| Formula | Symmetry | System | Method | Average volume per atom [Å^3/atom] | lab value |
|---|---|---|---|---|---|
| PdMgAs | No. 194 | - | r²SCAN | 17.3 | - |
| DyRh3PdPb | R3m | - | r²SCAN | 17.6 | - |
| GaZn5Cu | No. 12 | spin-unpolarized | r²SCAN | 14.6 | - |
| FeOF | Ama2 | - | r2SCAN+U | 11.1 | - |
| La2HfN2Te2 | I4/mmm | - | r2SCAN+rVV10 | 22.3 | - |
| CrBiF8 | No. 15 | - | r2SCAN+U | 17.1 | - |
| PdCs2I2Cl4 | No. 139 | - | GGA-PBE | 35.2 | volume 33.15 Å³/atom (diffraction) |
| NaAuF2 | R-3m | - | r2SCAN+rVV10 | 14.5 | - |
| TiZrB2 | No. 31 | - | r²SCAN | 12.1 | - |
| BaK2SbH | No. 123 | - | HSEsol | 30.3 | - |
| Be2HCl3 | No. 5 | - | r2SCAN+rVV10 | 18.3 | - |
| Nb2CeO6 | No. 51 | - | r2SCAN+U | 13.7 | - |
| Ni3CaP2 | No. 164 | - | r²SCAN | 13.9 | - |
| Tl3BO3 | P-62m | - | rev-vdW-DF2 | 25.6 | Tl3BO3 (P63/m): volume 20.09 Å³/atom (diffraction) |
| Ir5CrSc2B2 | No. 127 | - | GGA-PBE | 13.6 | - |
| ZnMgTe2 | No. 115 | - | HSEsol | 30.4 | - |
| VTi3C4 | No. 221 | - | r²SCAN | 9.8 | - |
| Ga4AuCuLa2 | No. 38 | - | r2SCAN+rVV10 | 20.9 | - |
| CoCl2·2H2O | No. 12 | - | r²SCAN | 12.2 | volume 12.02 Å³/atom (5 K, diffraction) |
| Cr3Fe2Ag2O13 | No. 5 | - | r2SCAN+rVV10 | 12.8 | - |
| NaCl-type SnS | - | - | GGA-PBE | 25.0 | volume 24.39 Å³/atom (diffraction) |
| CsNaCd3S4 | R3m | - | r²SCAN | 26.9 | - |
| Ir8HfSc | No. 38 | - | r²SCAN | 15.0 | - |
| PTeO3F3 | Cc | - | r²SCAN | 14.7 | - |